DFT results

DFT (PBEsol) gives monoclinic CsCrP2Se7 (C2) (uniaxial strain ε = +1% along [100]) a max. atomic spin moment ms of 2.873 μ_B.

DFT (r2SCAN) gives Co2Mn3FeO8 (R-3m) a max. atomic spin moment ms of 4.100 μ_B.

DFT (r2SCAN) gives trigonal Li6Ti2VF18 (P-3) a max. atomic spin moment ms of 0.960 μ_B.

DFT (PBE) gives rhombohedral AgCo7O8 (R-3m) a max. atomic spin moment ms of 2.387 μ_B.

DFT (r2SCAN) gives tetragonal AgInV2O6 (P4/mmm) (remark: doubtful) a max. atomic spin moment ms of 0.756 μ_B.

DFT (PBEsol) predicts that orthorhombic VWO4 (Cmmm) (in the unit cell of NbWO4) (remark: doubtful) has a max. atomic spin moment ms of 1.340 μ_B.

PBE+D2 predicts that a sheet of MnI2 (on the lattice of MgI2) has a max. atomic spin moment ms of 4.168 μ_B.

PBE+U predicts that orthorhombic EuSn2Ge3 (Pbcm) has a max. atomic spin moment ms of 6.750 μ_B.

PBE+U gives orthorhombic CsYCrO4 (Pbcm) a max. atomic spin moment ms of 2.110 μ_B.

WC+U gives rhombohedral MnO (R-3m) a max. atomic spin moment ms of 4.503 μ_B. Measurements on MnO (R-3m) find an ordered moment of 4.7 μB (NaCl type, rhombohedrally distorted, for Mn).

PBE+U predicts that hexagonal La3FeWO9 (P6_3) has a max. atomic spin moment ms of 4.240 μ_B.

DFT (PBE) gives CoZn2O3 (Cmc21) (spins alternating (001) planes) a max. atomic spin moment ms of 2.405 μ_B and an E − E(FM start) of -20.36 meV per Co atom.

SCAN predicts that rhombohedral NiO (R-3m) (+5.4% shear, axes [11-20] and [1-100]) has a max. atomic spin moment ms of 1.591 μ_B. In experiments on unstrained NiO (rhombohedral, R-3m), the ordered moment is 2 μB (for Ni, neutron diffraction).

DFT (r2SCAN) gives hexagonal CsRb2V2F9 (P6_3/mmc) a max. atomic spin moment ms of 1.870 μ_B.

DFT (PBE) gives Na3Mg3FeGe4 (P63mc) a max. atomic spin moment ms of 1.790 μ_B.

PBE+U gives rhombohedral Li3Co3RuO8 (R-3m) a max. atomic spin moment ms of 1.440 μ_B.

DFT (PBEsol) gives rhombohedral BiFeO3 (R3c) (-1.5% biaxial strain in the (0001) plane) a max. atomic spin moment ms of 3.586 μ_B, a strain energy of 5.668 meV per atom and a mean in-plane stress (negative in compression) of -4.803 GPa. As measured, unstrained BiFeO3 (rhombohedrally distorted perovskite, R3c) has an ordered moment of 4.11 μB (single crystal, for Fe).

DFT (r2SCAN) predicts that trigonal Na13AgNi2O9 (P3) has a max. atomic spin moment ms of 1.640 μ_B.

DFT (r2SCAN) gives monoclinic RbAg7Fe2O6 (C2/m) a max. atomic spin moment ms of 3.580 μ_B.

hybrid DFT (HSE06) predicts that hexagonal Fe2SbTe (P-6m2) has a max. atomic spin moment ms of 2.525 μ_B.

PBE+U gives Mn9Zn3O16 (C2) a max. atomic spin moment ms of 4.560 μ_B.

DFT (PBEsol) gives NdTaO4 (P2/c) (+1% biaxial strain in the (010) plane) a max. atomic spin moment ms of 2.814 μ_B and a mean in-plane stress (negative in compression) of 2.966 GPa.

DFT (r2SCAN) predicts that FeReO4 (C2/m) has a max. atomic spin moment ms of 3.970 μ_B.

DFT (PBEsol) gives trigonal TaCrN2 (P3m1) (AFM stacking of FM (10-10) layers) (remark: doubtful) a max. atomic spin moment ms of 0.000 μ_B.